DFT results

According to r2SCAN+SOC, defect chalcopyrite manganese thiogallate has a computed band gap E_g of 2.12 eV. In experiments on it, the band gap is 3.75 eV (single crystal, along c, spectroscopic ellipsometry).
At the r²SCAN level, CuInSTe (I212121) shows an E_form of -0.46 eV/atom.
At the r²SCAN level, MgSc3Cu2 (P4/mmm) shows a density of 4.131 g/cm³, an average nearest-neighbour interatomic distance of 2.849 Å, a unit cell dimension a of 3.231 Å, a lattice parameter c of 11.02 Å and a mean distance between the copper site and the 8 closest atoms of 2.794 Å.
At the r²SCAN level, Ba2SrAl2O6 (C2/m) shows an E_form of -2.95 eV/atom.
At the HSE06 level, ordered LiMg0.75Zn0.25As (P-43m) shows a computed band gap E_g of 1.90 eV.
According to PBEsol, Nb2TaMo (Fm-3m) (remark: without LO-TO splitting) has a highest-frequency Γ mode without LO–TO splitting of 230 cm^-1.
According to r²SCAN, ordered AgBSe0.5Te1.5 (C2) has an average volume per atom of 22.9 Å³ per atom.
At the HSE06 level, ordered In0.25Al0.75Sb0.5As0.5 (Cm) (ε_biax = +0.8% in the (010) plane) shows a computed smallest direct gap of 0.541 eV, a strain energy E_s of 1.361 meV per atom and an avg. in-plane stress (+ = tension) of 0.991 GPa.
At the PET-MAD-S 1.6 (machine-learned potential) level, Hf2Ge (I4/mcm) (ε_[110] = +0.5%, uniaxial) shows a strain energy E_s of 0.242 meV per atom and a tension-positive uniaxial stress of 0.895 GPa.
According to TM, BeZn3Te4 (P-43m) (+3% biaxial strain in the (001) plane) has a strain energy E_s of 10.15 meV per atom and an avg. in-plane stress (+ = tension) of 1.980 GPa.
According to OFR2, TaIr2Cu (I4/mmm) (+1.6% biaxial strain in the (001) plane) has an average volume per atom of 14.5 Å³ per atom.
According to WC, SrSbAs (P3m1) (using the BaSbAs cell parameters) (remark: doubtful) has an average Fermi velocity of 5.564 10⁵ m/s.
According to HSE06, Zn2STe (R3m) (+3.6% shear strain between [0001] and [1-100]) has an average nearest-neighbour interatomic distance of 2.445 Å, a minimum first-shell distance around S of 2.338 Å and a first-shell S bond distance (max.) of 2.464 Å.
According to TM, HfTa2Pt2S10 (C2/m) (-0.75% biaxial strain in the (100) plane) has a DOS within ~0.4 eV of E_F of 0.286 states/eV per atom.
According to PBEsol+D3, InAl2N3 (P-3m1) (ε_[1-100] = +2%, uniaxial) has a computed band gap E_g of 2.28 eV.
According to PBEsol, SrMnRuP2 (I-4m2) (remark: not the ground state) has a computed band gap E_g of 0.00 eV.